DFT results

According to r2SCAN+rVV10, LiAg$_{3}$S$_{2}$ [Ibam] has a computed band gap of 1.71 eV.
At the r2SCAN level, Cr$_{2}$OsO$_{6}$ [P4$_{2}$/mnm] shows a computed band gap of 0.00 eV.
According to r2SCAN+U, V$_{7}$O$_{8}$ [I$\bar{4}$2m] has a cell volume per atom of 10.3 A^3/atom.
According to r2SCAN, Pb$_{2}$ReTcO$_{6}$ [Imma] has a maximum local magnetic moment of 1.53 μ_B, a magnetisation μ$_{0M}$ of 0.00 T and a Fermi-level spin polarization magnitude of 0.0 %.
At the PBE level, LiCoPdF$_{6}$ [P$\bar{3}$1c] shows a magnetization M of 0.00 μB per atom.
According to r2SCAN, Rb2ZnSiTe4 [C2] has a formation energy per atom of -0.75 eV/atom.
According to r2SCAN+U, Tl4Cr8O25 [Cm] has a maximum local magnetic moment of 2.28 μ_B and an energy by which FM order is favored over the best competing order of -2 meV per magnetic atom.
According to r2SCAN, ZnNiCr$_{4}$S$_{8}$ [F$\bar{4}$3m] has a formation energy per atom of -0.98 eV/atom.
At the PBEsol+DMFT at 600 K with a fixed double counting, paramagnetic level, ThMnCoP2 [I4/mmm] (double counting: fixed, kelvin: 600) shows an E$_{g}$ (DMFT, paramagnetic) of 0.0 eV, a largest dynamically screened local magnetic moment along a single axis in the paramagnetic phase (DMFT) of 3.1 μ_B and a largest DMFT instantaneous on-site magnetic moment (z component) of 3.34 μ_B.
According to spin-polarised G0W0 from HSE06, perovskite KNiF$_{3}$ [Pm$\bar{3}$m] (start: HSE06) has a HSE06+G0W0 offset of the lowest empty d level above the conduction band minimum of 0.00 eV.
At the r2SCAN level, LuNi$_{2}$IrB$_{2}$ [Cmmm] shows a formation energy per atom of -0.62 eV/atom.
At the HSE06 level, CuCN [R3m] shows a magnetization M of 0.00 μB per atom.
At the r2SCAN level, MnTiN2 [P63mc] shows a maximum local magnetic moment of 3.44 μ_B, a magnetisation μ$_{0M}$ of 0.00 T and an energy by which FM order is favored over the best competing order of -477 meV per magnetic atom.
According to r2SCAN, LaYOs$_{4}$B$_{4}$ [F222] has a formation energy per atom of -0.52 eV/atom.
According to PBE, Sc$_{3}$HgN [Pm$\bar{3}$m] has a mass density of 6.61 g/cm3, a formation energy with respect to competing phases of -144 meV/atom, a cohesive energy (E$_{coh}$) of 4.65 eV/atom and a DOS at the Fermi level of 0.24 per eV per atom.
According to r2SCAN+rVV10, Fe(OH)Cl [Pc] has a maximum local magnetic moment of 3.37 μ_B, a magnetisation μ$_{0M}$ of 0.00 T and an energy by which FM order is favored over the best competing order of -2 meV per magnetic atom.
According to r2SCAN+rVV10, MnRuP [P4/nmm] has a maximum local magnetic moment of 3.76 μ_B, a magnetisation μ$_{0M}$ of 0.00 T, a Fermi-level spin polarization magnitude of 0.0 % and an energy by which FM order is favored over the best competing order of -131 meV per magnetic atom.
At the r2SCAN+U level, AgMnF6 [P4/m] (remark: the magnetic order is undecided) shows a maximum local magnetic moment of 2.66 μ_B, a magnetisation μ$_{0M}$ of 0.30 T, a Fermi-level spin polarization magnitude of 46 % and an energy by which FM order is favored over the best competing order of 3 meV per magnetic atom.
According to r2SCAN+rVV10, KNi3ZnAs3 [Cmcm] (no spin) has a mass density of 6.33 g/cm3, a cohesive energy (E$_{coh}$) of 3.60 eV/atom and a DOS at the Fermi level of 0.414 per eV per atom.
According to r2SCAN, NaYTe2 [R3m] has a cell volume per atom of 32.5 A^3/atom.
At the r2SCAN+rVV10 level, MnCuAs [Pnma] shows a maximum local magnetic moment of 4.00 μ_B, a magnetisation μ$_{0M}$ of 0.00 T and an energy by which FM order is favored over the best competing order of -251 meV per magnetic atom. Measurements on it find an ordered moment of 4.3 μB (for Mn, give or take 0.2, at 6 K, by neutron diffraction, on a single crystal of Cu₀.₉₈Mn₀.₉₆As).
According to HSE06, SrCu$_{2}$O$_{3}$ [Cmmm] has a maximum local magnetic moment of 0.67 μ_B, a magnetisation μ$_{0M}$ of 0.00 T and an energy by which FM order is favored over the best competing order of -136 meV per magnetic atom.
According to PBE, Cs$_{2}$AgVTe$_{4}$ [Fddd] has a magnetization M of 0.00 μB per atom.
According to r2SCAN+rVV10, LiScSe$_{2}$ [Pm] has a mass density of 4.26 g/cm3, a formation energy with respect to competing phases of 34 meV/atom and a cohesive energy (E$_{coh}$) of 4.61 eV/atom.
According to r2SCAN+rVV10, ScIn$_{2}$I$_{7}$ [P1] has a cell volume per atom of 44.5 A^3/atom.
At the PBE+U level, Ca$_{2}$Ni$_{3}$F$_{12}$ [R$\bar{3}$] (remark: the magnetic order is undecided) shows a magnetization M of 0.24 μB per atom.
According to r2SCAN, NaMnF3 [R3] has a mass density of 3.41 g/cm3, a formation energy with respect to competing phases of 29 meV/atom and a cohesive energy (E$_{coh}$) of 4.29 eV/atom. When NaMnF3 (Pnma) is measured, the density is 3.48 g/cm³.
According to r2SCAN, Cs$_{2}$BaGe$_{4}$ [R3m] has a formation energy per atom of -0.39 eV/atom.
At the HSE06 level, Tl$_{3}$CdF$_{5}$ [P4/nmm] shows a computed band gap of 3.39 eV.
At the r2SCAN level, Sr$_{2}$Pt$_{9}$Au$_{8}$ [R$\bar{3}$m] shows a formation energy per atom of -0.34 eV/atom.
According to r2SCAN, MnPt [Imma] has a mass density of 14.11 g/cm3, a formation energy with respect to competing phases of 32 meV/atom, a cohesive energy (E$_{coh}$) of 5.18 eV/atom and a DOS at the Fermi level of 0.19 per eV per atom.
At the r2SCAN level, Li2HgGeSe4 [Pc] shows a formation energy per atom of -0.76 eV/atom.